Computed values

Ti3Cu (Pm-3n), same cell size and shape as Ti3Au
functional: HISS+SOC
density of states within about 0.2 eV of the Fermi level: 0.757 states/eV per atom

MgCdZn3O5 (Imm2)
functional: PBEsol0
theoretical smallest direct gap: 2.835 eV

NbPd2 (Immm), -3% isotropic strain within the (100) plane
functional: HSE06
theoretical band gap: 0.0 eV

1T-HfSe2 (P-3m1), under uniaxial strain of -1.6% in the [11-20] direction
functional: rev-vdW-DF2
remark: doubtful: two programs disagree under rev-vdW-DF2
theoretical band gap: 0.3 eV
experimental value: HfSe2 (P-3m1): band gap 1.13 eV (n-type)

Rb2CaI3Cl (Immm)
functional: PBEsol
elastic Debye temperature: 121.8 K

Y2Mn3NiGe4 (C222)
functional: PBEsol+DMFT
largest lasting moment of a d shell in the paramagnet: 2.383 μB
largest instantaneous moment of a d shell: 2.867 μB

Zr2CuGe (P4/mmm)
functional: MACE-MPA-0 (machine-learned potential)
volume: 18 Å³ per atom

Ta2GeP (Pc)
functional: OFR2
theoretical band gap: 0.0 eV

CaYPt2 (P4/mmm), under uniaxial strain of +0.75% in the [001] direction
functional: PET-OMat-S (machine-learned potential)
energy relative to the unstrained cell: 0.261 meV/atom
uniaxial stress, positive in tension: 0.529 GPa

Ti5NbAl2C4 (P3m1)
functional: PBEsol
elastic constant C33: 309.7 GPa
elastic constant C44: 136.8 GPa
Poisson's ratio (Hill average): 0.191
longitudinal speed of sound in a polycrystal: 8.604 km/s
transverse speed of sound in a polycrystal: 5.318 km/s
elastic Debye temperature: 751.5 K

Ni2CuAl (P4/mmm)
functional: SevenNet-l3i5 (machine-learned potential)
elastic constant C44: 90.71 GPa
Poisson's ratio (Hill average): 0.354
longitudinal speed of sound in a polycrystal: 5.791 km/s
transverse speed of sound in a polycrystal: 2.749 km/s
elastic Debye temperature: 408.2 K

ScAgPb (F-43m)
functional: r2SCAN
remark: without LO-TO splitting
highest zone-center phonon frequency: 184 cm⁻¹

In4GaAs4Sb (I-4m2)
functional: PET-OMAD-S (machine-learned potential)
shear modulus (Hill average): 24.03 GPa
Young's modulus (Hill average): 62.51 GPa
elastic constant C11: 89.22 GPa
elastic constant C12: 25.91 GPa
elastic constant C13: 42.03 GPa
elastic constant C33: 71.76 GPa

Cu2ZnY2Se5 (Cm)
functional: PBEsol
volume: 24 Å³ per atom

Ni2P (I4/mcm), at a pressure of 8 GPa
functional: r2SCAN
lattice constant a: 5.065 Å
lattice constant c: 5.060 Å
density: 7.593 g/cm³
mean distance to the nearest neighbour: 2.249 Å
mean distance from the P site to its 10 nearest neighbours: 2.305 Å
experimental value: Ni2P (P-62m) at ambient pressure: density 7.2 g/cm³ (pycnometry)

CaZnAl (P4/nmm)
functional: r2SCAN
resistivity at 300 K: 22 μΩ cm

CdHf3N4 (Pm-3m)
functional: PET-OMAD-S (machine-learned potential)
formation energy: -1.3 eV per atom

RbNaZn2Sb2 (P-3m1)
functional: SCAN
remark: doubtful: it includes the strain energy of another functional's geometry
formation energy: -0.4 eV per atom

Zr3Mn2Pd (P4/mmm)
functional: r²SCAN-L
density of states within about 0.2 eV of the Fermi level: 0.450 states/eV per atom

GeSi5 (I-4m2), at a pressure of 3 GPa
functional: HSE06
theoretical smallest direct gap: 1.150 eV

HgSnBiSb (I2_12_12_1)
functional: PET-OMat-S (machine-learned potential)
volume: 38 Å³ per atom

Sr3CuAg2As3 (R32), -3% biaxial strain in the (10-10) plane
functional: PBEsol
density of states within about 0.2 eV of the Fermi level: 0.185 states/eV per atom
energy relative to the unstrained cell: 16.29 meV/atom
mean in-plane stress, positive in tension: -3.913 GPa

CuSiAsTe (R3m)
functional: LDA
lowest optical phonon at the zone centre (negative if imaginary): 52.09 cm⁻¹

Ti2SnS2Se4 (P3m1)
functional: r²SCAN+D3(BJ)
lowest optical phonon at the zone centre (negative if imaginary): 21.13 cm⁻¹

Pd2NiSn (Fm-3m), same cell size and shape as Pd2AgSn
functional: r²SCAN+rVV10
net magnetic moment: 0.1 μB per atom

V4Fe3W (Im-3m)
functional: PBEsol
density of states within about 0.4 eV of the Fermi level: 1.135 states/eV per atom
spin polarisation near the Fermi level: 34.77 %
shear modulus (Hill average): 95.80 GPa
Young's modulus (Hill average): 252.9 GPa
highest zone-centre vibration of the computed cell: 328.6 cm⁻¹
largest spin moment on one atom: 0.828 μB

GaN, +1% isotropic strain within the (10-10) plane
functional: HSE06
remark: without LO-TO splitting
highest zone-center phonon frequency: 690 cm⁻¹
experimental value: unstrained GaN (P63mc): highest zone-centre phonon 692 cm⁻¹ (300 K, inelastic x-ray scattering)

ZrTiMo (I4mm)
functional: HSE06
theoretical band gap: 0.0 eV

HfSSe (P-3m1)
functional: r²SCAN+rVV10
theoretical band gap: 1.0 eV

K2RbIrH6 (Fm-3m)
functional: DD-RSH-CAM
theoretical band gap: 6.7 eV

CdCN2 (R-3m), under uniaxial strain of -0.75% in the [1-100] direction
functional: HSE06@PBE
theoretical band gap: 3.5 eV

BN (F-43m)
functional: r2SCAN
highest zone-centre vibration of the computed cell: 1170 cm⁻¹